crystal  space group  system  experiment  method  remark  result
ScMnGe  Pnma  -  -  SevenNet-l3i5 (machine-learned potential)  not the ground state  volume 16.7 Å3/atom
In2AlN3  P3m1  uniaxially strained by +1.5% along [0001]  -  DFT (PBEsol)  doubtful: the gap is so narrow that the bands may be inverted  m_e* 0.06 m_0
Ti3CrCN  Amm2  -  -  hybrid DFT (HSE06)  -  density of electronic states g(E) within roughly 0.2 eV on either side of the Fermi level 0.278 states/eV per atom; near-E_F spin polarization -27.32 %; largest local spin magnetic moment μ_spin 1.858 Bohr magnetons
ZrPd2In5  I4/mmm  -  -  PET-OMat-S (machine-learned potential)  -  lowest zone-center optical phonon frequency (negative if imaginary) 61.29 1/cm
CsCl-type RuGa  -  -  -  hybrid DFT (HSE06)  -  density of electronic states g(E) within roughly 0.2 eV on either side of the Fermi level 0.534 states/eV per atom; Fermi velocity averaged over the Fermi surface 8.160 10⁵ m/s
IrPd7  Fm-3m  -  -  GFN1-xTB (tight binding)  -  volume 15.6 Å3/atom
LiVRhTl  F-43m  -  -  PET-OMat-S+D3(BJ) (machine-learned potential)  -  Voigt–Reuss–Hill shear modulus 29.21 GPa; Young's modulus (Voigt–Reuss–Hill average) 82.31 GPa; c11 179.7 GPa; c12 135.7 GPa; c44 35.29 GPa; Poisson's ratio ν_H in the Hill approximation 0.409
Zr3NiO  Cmcm  -  -  DFT (r2SCAN)  -  unit cell dimension a 3.336 angstrom; b lattice parameter 10.95 angstrom; unit cell dimension c 8.788 angstrom; D_calc 7.211 g/cm^3; mean nearest-neighbour distance 2.366 angstrom; minimum distance from Ni to its nearest neighbors 2.649 angstrom
FeRh2In3  P4/mmm  -  -  DFT (r2SCAN)  not the ground state  bulk modulus 138 GPa
MnTiCl6  R-3  -  -  DFT (r2SCAN)  -  largest local spin magnetic moment μ_spin 4.475 Bohr magnetons; optical transition energy (median) 4.520 eV
Y2HfIr3  P4/mmm  -  -  DFT (r2SCAN)  -  formation energy -0.98 eV atom⁻¹
In2ZnSiO4  C2/m  -  -  PET-MAD-S 1.6 (machine-learned potential)  -  volume 12.1 Å3/atom
ScBi3Sb2S9  P3m1  -  -  vdW-DF-C09  doubtful  direction-averaged hole mass m_h (harmonic mean) 1.292 m_0
delafossite CuAlO2  R-3m  uniaxially strained by -1% along [0001]  unstrained CuAlO2 (R-3m): volume = 10.04 Å³/atom (diffraction)  rigid-ion Morse (force field)  -  volume 9.8 Å3/atom
ordered CoPSe0.75S0.25  R3  +2% (11-20) biaxial strain  -  SCAN0  -  calculated VBM–CBM gap 2.59 eV
CaTi2In4  I4/mmm  -  -  DFT (r2SCAN)  -  c33 121.8 GPa; c44 47.08 GPa; Poisson's ratio ν_H in the Hill approximation 0.255; isotropic aggregate V_P 4.569 km/s; speed of sound (shear waves, polycrystal) 2.620 km/s; elastic Debye temperature θ_D 308.6 K